PET-MAD-S 1.6 (machine-learned potential) run on ordered Cd0.75Zn0.25S0.75Se0.25 in Pm, +0.75% [010] uniaxial strain finished: cell volume per atom = 24.7 Å³ per atom
EAM (force field) run on Co3Ni2Cu3Al8 intermetallic in Pmm2, P = 20 GPa finished: cell volume per atom = 11.8 Å³ per atom
rigid-ion Morse (force field) run on ordered Ge0.5Si0.5O2 in Cmmm, -1.5% [100] uniaxial strain finished: cell volume per atom = 8.8 Å³ per atom
DFT (PBEsol) run on Fe2Ni3 intermetallic in R-3m, (0001)-plane biaxial strain: +1.5% finished: cell volume per atom = 10.9 Å³ per atom
DFT (PBE) run on ordered Mg0.5Cd0.5Se in P63mc finished: cell volume per atom = 28.4 Å³ per atom
DFT (PBE) run on In3GaAs4 in Amm2 finished: cell volume per atom = 28.2 Å³ per atom
DFT-LDA run on Sr4SiIBr3 in P-43m finished: cell volume per atom = 39.9 Å³ per atom
DFT (PBEsol) run on barium zirconium tin oxide Ba2ZrSnO6 in P4/mmm, -2% [110] uniaxial strain finished: cell volume per atom = 14.1 Å³ per atom
CHGNet 0.3.0+D3(BJ) (machine-learned potential) run on strontium aluminum niobium oxide Sr2AlNbO6 in P4/mmm, (001)-plane biaxial strain: +0.8% finished: cell volume per atom = 12.4 Å³ per atom
DFT (PBE) run on ordered Mg0.25Cd0.75S in Amm2 finished: cell volume per atom = 25.1 Å³ per atom
DFT (r2SCAN) run on Hf4Zr2SiGeO16 in P-4m2 finished: cell volume per atom = 12.2 Å³ per atom
DFT (PBE) run on zirconium tantalum niobium nitride ZrTaNb2N4 in P2/m, P = 2.5 GPa finished: cell volume per atom = 11.0 Å³ per atom
DFT (PBEsol) run on scandium oxide Sc2O3 in P42/mcm finished: cell volume per atom = 12.9 Å³ per atom; vs lab value: Sc2O3 (Ia-3): volume 11.89 Å³/atom (296 K, diffraction)
DFT (PBEsol) run on HfNb3O8 in Pmmm, +1.6% biaxial strain in the (001) plane finished: cell volume per atom = 12.2 Å³ per atom
SevenNet-l3i5+D3(BJ) (machine-learned potential) run on ordered ScGa0.5Al0.5O3 in Cm finished: cell volume per atom = 11.1 Å³ per atom
DFT-LDA run on LiAsO2 in P3m1 finished: cell volume per atom = 12.7 Å³ per atom
DFT-LDA run on cubic SrZrO3, P = 7.5 GPa finished: cell volume per atom = 13.3 Å³ per atom; vs lab value: SrZrO3 (Pnma) at ambient pressure: volume 13.79 Å³/atom (diffraction)
DFT (PBEsol) run on ThGa2 in I41/amd, +1.6% biaxial strain in the (001) plane finished: cell volume per atom = 22.0 Å³ per atom; vs lab value: unstrained ThGa2 (I41/amd): volume 21.95 Å³/atom (diffraction)
MEAM (force field) run on AgZr2 intermetallic in Cmmm finished: cell volume per atom = 21.1 Å³ per atom; vs lab value: AgZr2 (I4/mmm): volume 21.08 Å³/atom (diffraction)
DFT (PBE) run on magnesium iron boride Mg3FeB8 in Cmmm, (001)-plane biaxial strain: +1.5% finished: cell volume per atom = 9.2 Å³ per atom
MACE-MPA-0 (machine-learned potential) run on iron nitride Fe4N in P-43m finished: cell volume per atom = 10.9 Å³ per atom; vs lab value: volume 10.89 Å³/atom (diffraction)
SevenNet-0 (machine-learned potential) run on molybdenum iron nickel phosphide MoFeNi2P2 in Amm2, (001)-plane biaxial strain: +2% finished: cell volume per atom = 12.0 Å³ per atom
DFT (PBE) run on beta-LiVAsO5 finished: cell volume per atom = 11.9 Å³ per atom; vs lab value: volume 11.39 Å³/atom (diffraction)
DFT (PBEsol) run on Mg2SnTiO6 in Pmm2 finished: cell volume per atom = 13.1 Å³ per atom